First-principles data

ordered Cd0.75Zn0.25Te (space group I-42m), Cu replacing Cd by r2SCAN+rVV10, against HSE06's band edges → acceptor level position above Ev 0.24 eV, deepest defect level measured from the nearest band edge 0.24 eV
In3AsTe2 (space group Immm), (010) surface by RPBE → adsorption energy of OH calculated with the RPBE functional 0.55 eV
nickel orthotitanate (Ni2TiO4) (space group P4322), neutral missing O atom, O-rich chemical potentials by r2SCAN → E_form 4.51 eV
PrNi3 (space group R-3m) by r2SCAN → mean atomic volume 15.0 A^3/atom
Sc4C2Se (space group R-3m) by r2SCAN, for its lowest face → specific surface energy 0.94 J m⁻², work function 3.38 eV
SrPd4Bi12 (space group Im-3) by r2SCAN+rVV10 → heat of formation -0.27 eV atom⁻¹
Cu2ZnSiTe2Se2 (space group C2), Sb replacing Te by r2SCAN, against HSE06's band edges → deepest defect level measured from the nearest band edge 0.23 eV, dopant acceptor ionisation energy from the valence-band edge 0.23 eV
La2O(CN2)2 (space group C2/c) by r2SCAN+rVV10 → heat of formation -1.52 eV atom⁻¹
Ba8Sr7MgTi16O48(001) surface (space group I4/mmm) by r2SCAN → surface energy γ 0.99 J m⁻²
Mn2Fe7 (space group P-3m1) by r2SCAN → mean atomic volume 12.5 A^3/atom
La2AlGe2(20-1) surface (space group C2/c) by r2SCAN+rVV10 → work function Φ 3.25 eV
Mn2Co3Si (space group P-3m1) by r2SCAN → rms Fermi velocity 3.02 10⁵ m/s, unscreened plasma frequency along a 2.91 eV, plasma frequency along the b axis 2.91 eV, c-axis plasma frequency 3.07 eV
Sc5As2S (space group Pnma) by r2SCAN+rVV10 → elongation of the equilibrium crystal shape 1.05, ECS flatness 1.09, dominant facet family's share of the equilibrium crystal shape (ECS) area 37 %, area-averaged γ of the equilibrium crystal shape (ECS) 1.343 J m⁻², E_f of a 5 nm nanoparticle -1.182 eV atom⁻¹, particle sphericity from the Wulff construction 0.94
Pr2InTe (space group R-3m) by r2SCAN+rVV10 → mean atomic volume 32.9 A^3/atom
B2 YAu by r2SCAN → mean atomic volume 23.0 A^3/atom; vs experiment: volume 22.54 Å³/atom (diffraction)
Ag3CuTa12O32 (space group P222) by HSE06 → heat of formation -2.57 eV atom⁻¹